Q: What does r²SCAN give for O substituting for N (site 2 of 3) in Ga6Al2N3As5 (P1) (1 in 6) (remark: doubtful)?
A: The net spin moment of the cell is 0.177 μB and the largest spin moment on one atom is 0.008 μB.

Q: What does PBEsol give for a neutral germanium-on-copper antisite (Ge_Cu) in tetragonal TaCuGe2 (P4/nmm) (32-atom cell)?
A: The density of states within about 0.4 eV of the Fermi level is 0.350 states/eV per atom.

Task: estimate the PBEsol result for the (110) surface of Ga-III (I4/mmm) (9.9 Å film).
Answer: computed band gap 0.00 eV
In experiments on bulk Ga (Cmce), the band gap is 0 eV (a metal, no gap).

Q: What does LDA give for substitutional calcium on the zinc site (Ca_Zn) in tetragonal Ba2ZnTe2F2 (P-4m2) (1 in 4)?
A: The computed widest gap near the Fermi level is 1.594 eV and the computed gap between filled and empty levels is 1.594 eV.

Q: What does HSE06 give for cubic tantalum dihydride (Fm-3m)?
A: The density of states within about 0.2 eV of the Fermi level is 0.304 states/eV per atom and the mean Fermi velocity is 6.261 10⁵ m/s.

Task: estimate the LDA result for a (101)-oriented tetragonal Ba5CaMg4 surface (P4/mmm) (8.4 Å film) (remark: doubtful).
Answer: density of states within about 0.2 eV of the Fermi level 1.058 states/eV per atom

Q: What does HSE12s give for the (010) surface of La2ZnTiO6 (P21/c) (5.6 Å film)?
A: The electron affinity is 1.66 eV.

Q: What does PBEsol give for trigonal ZrRhAs (P31m) (remark: doubtful: the average over energy may be far from the value at the Fermi level itself, and can even change the other way)?
A: The density of states within about 0.4 eV of the Fermi level is 0.540 states/eV per atom.

Task: estimate the PBEsol result for W substituting for Pt in A15 Nb3Pt (Pm-3n) (1 in 8).
Answer: density of states within about 0.4 eV of the Fermi level 0.976 states/eV per atom

Task: estimate the vdW-DF3-opt2 result for a (100)-oriented tetragonal SrNiAgGe surface (P4/nmm) (7.9 Å film).
Answer: work function 3.19 eV

Q: What does PBEsol give for a neutral K vacancy in K2TaSnO6 (Fm-3m) (30-atom cell, from the pure elements)?
A: The formation energy is 4.86 eV.

Q: What does r2SCAN+rVV10 give for the (100) surface of BaPd2InAl (P4/nmm) (4.6 Å film)?
A: The computed band gap is 0.00 eV.